La3PtTe2(100) surface (space group I4/mmm), 6.7 Å slab by HSE06 -> calculated bandgap energy 0.0 eV
Pt4ZnAl3 (space group I4/mmm) by sX-LDA -> calculated bandgap energy 0.0 eV
IrSn4, film, in (100) orientation,, t ≈ 13 Å, outermost Sn atoms replaced with Ge by PBEsol -> calculated bandgap energy 0.0 eV
NiSbTe(001) surface (space group P213), 9.4 Å slab by HSE06 -> calculated bandgap energy 0.0 eV
Zr3VSe8 (space group R-3m) by r2SCAN+D3(BJ) -> calculated bandgap energy 0.0 eV
SrIrCuZn(11-20) surface (space group R3m), 6.4 Å slab by PBEsol -> calculated bandgap energy 0.0 eV
Hf8Sn(100) surface (space group I4/mmm), 9.5 Å slab by HSE06 -> calculated bandgap energy 0.0 eV
Pb3SrO4 (space group Cmmm) by r²SCAN -> calculated bandgap energy 0.2 eV
AuSnSbTe3(010) surface (space group P21/m), 6.4 Å slab by PBEsol -> calculated bandgap energy 0.6 eV
ordered Hf0.5Zr0.5SnS4, film, in (100) orientation,, t ≈ 12 Å, outermost S atoms replaced with Te by HISS -> calculated bandgap energy 0.9 eV
Co2PtNi2, film, in (001) orientation,, ~8 Å thick ({110} of the parent tetragonal lattice) by PBEsol+DMFT -> calculated bandgap energy 0.0 eV
Cu3Sn(111) surface (space group Pm-3m), 4.4 Å slab by r2SCAN+SOC -> calculated bandgap energy 0.0 eV; vs experiment: bulk Cu3Sn (Cmcm): band gap = 0 eV (metallic, no gap)